{"compound": "Sc2InN3", "space_group": "P-3m1, No. 164", "system": "+1% uniaxial strain along [0001], other dimensions held", "method": "GW (G₀W₀@r²SCAN)", "calculated lowest direct bandgap [eV]": 3.256}
{"compound": "RbK2ScCl6", "space_group": "R-3, No. 148", "method": "DFT-HSE06", "calculated lowest direct bandgap [eV]": 5.915}
{"compound": "MgCaZn3Se5", "space_group": "Imm2", "method": "DFT-HSE06", "calculated lowest direct bandgap [eV]": 2.627, "directional harmonic mean hole mass ⟨1/m_h*⟩⁻¹ [m0]": 0.830}
{"compound": "SiSn", "space_group": "Imm2", "system": "at 2 GPa", "method": "LC-ωPBE", "calculated lowest direct bandgap [eV]": 4.722}
{"compound": "Al7P3As2Sb2", "space_group": "R3m, No. 160", "system": "on the lattice of Ga7P3As2Sb2", "method": "DFT-r2SCAN", "calculated lowest direct bandgap [eV]": 1.001}
{"compound": "TlAsF6", "space_group": "R-3, No. 148", "method": "QSGW", "calculated lowest direct bandgap [eV]": 9.776}
{"compound": "AgAsO3", "space_group": "R-3", "method": "GW (G₀W₀@r²SCAN)", "calculated lowest direct bandgap [eV]": 2.293}
{"compound": "CuTaO3", "space_group": "R-3c", "method": "DFT-PBEsol", "calculated lowest direct bandgap [eV]": 0.815, "measured": "band gap 2.23 eV (powder, diffuse reflectance)"}